DFT results

Within hybrid DFT (HSE06), Cd2Cu2MgSr [P-3m1] (remark: without LO-TO splitting) is found to have an ω_max(Γ) of 201 cm⁻¹.
Within hybrid DFT (HSE06), As3Ga2In4P3 [P3m1] (at 4 GPa) (remark: without LO-TO splitting) is found to have an ω_max(Γ) of 391 cm⁻¹.
Within r2SCAN+rVV10, As2Ge2Te5 [P-3m1] (-1.5% uniaxial strain along [11-20]) (remark: without LO-TO splitting) is found to have an ω_max(Γ) of 197 cm⁻¹.
Within PET-OMAD-S (machine-learned potential), hexagonal B2Nb (remark: without LO-TO splitting) is found to have an ω_max(Γ) of 765 cm⁻¹.
O4SiSn [I-4] (at 5 GPa) was studied in DFT (PBEsol) (remark: without LO-TO splitting), where its ω_max(Γ) equals 920 cm⁻¹.
Ti4NbCo [P4/mmm] (+4.5% shear strain between [001] and [100]) was studied in MACE-MPA-0 (machine-learned potential) (remark: without LO-TO splitting), where its ω_max(Γ) equals 262 cm⁻¹.
Within DFT (r2SCAN), BaCrF6 [R-3m] (at 4 GPa) (remark: without LO-TO splitting) is found to have an ω_max(Γ) of 640 cm⁻¹.
Within PET-OMat-S (machine-learned potential), Cu2SnTe3 [Imm2] (at 3 GPa) (remark: without LO-TO splitting) is found to have an ω_max(Γ) of 194 cm⁻¹.
AuNbTi [P4/nmm] (+1.6% uniaxial strain along [100]) was studied in DFT (r2SCAN) (remark: without LO-TO splitting), where its ω_max(Γ) equals 244 cm⁻¹.
TaPdTe3S [P3m1] was studied in r2SCAN+D3(BJ) (remark: without LO-TO splitting), where its ω_max(Γ) equals 290 cm⁻¹.
Ga2InP3 [Imm2] was studied in DFT (r2SCAN) (remark: without LO-TO splitting), where its ω_max(Γ) equals 380 cm⁻¹.
Within hybrid DFT (HSE06), Sr2CaAl [P4mm] (remark: without LO-TO splitting) is found to have an ω_max(Γ) of 197 cm⁻¹.
Ba2BrN2 [C2/c] was studied in PET-MAD-S 1.6 (machine-learned potential) (remark: without LO-TO splitting), where its ω_max(Γ) equals 1349 cm⁻¹.
Within DFT (PBEsol), Sc2InAl2N5 [R-3m] (at 12 GPa) (remark: without LO-TO splitting) is found to have an ω_max(Γ) of 750 cm⁻¹.
powellite (CaMoO4) (+3% biaxial strain in the (110) plane, other dimensions held) was studied in DFT (PBEsol) (remark: without LO-TO splitting), where its ω_max(Γ) equals 868 cm⁻¹. Experiment gives unstrained CaMoO4 (I41/a) a highest zone-centre phonon of 877 cm⁻¹ (Raman spectroscopy).
Within DFT (r2SCAN), Cd5MgS4Te2 [P3m1] (remark: without LO-TO splitting) is found to have an ω_max(Γ) of 358 cm⁻¹.
Within PET-OMAD-S (machine-learned potential), AsCd2I [I-42d] (on the lattice of Cd2AsBr) (remark: without LO-TO splitting) is found to have an ω_max(Γ) of 267 cm⁻¹.
LaNaOS [P4/nmm] was studied in BEEF-vdW (remark: without LO-TO splitting), where its ω_max(Γ) equals 463 cm⁻¹.
Ba2SSeTe2 [P1] (+1.2% biaxial strain in the (001) plane) was studied in hybrid DFT (HSE06) (remark: without LO-TO splitting), where its ω_max(Γ) equals 314 cm⁻¹.
Within DFT (r2SCAN), Be2C3 [Pnnm] (+2.4% uniaxial strain along [010]) (remark: without LO-TO splitting) is found to have an ω_max(Γ) of 1865 cm⁻¹.
Within DFT (PBEsol), SrAuSn2Si [I4mm] (remark: without LO-TO splitting) is found to have an ω_max(Γ) of 339 cm⁻¹.
B3Mo [R-3m] (+1.6% biaxial strain in the (0001) plane) was studied in hybrid DFT (HSE06) (remark: without LO-TO splitting), where its ω_max(Γ) equals 922 cm⁻¹.
Within hybrid DFT (HSE06), CdHgS2 [R3m] (remark: without LO-TO splitting) is found to have an ω_max(Γ) of 294 cm⁻¹.
Ag5Co [Cmmm] (on the lattice of PtAg5) was studied in DFT (r2SCAN) (remark: without LO-TO splitting), where its ω_max(Γ) equals 168 cm⁻¹.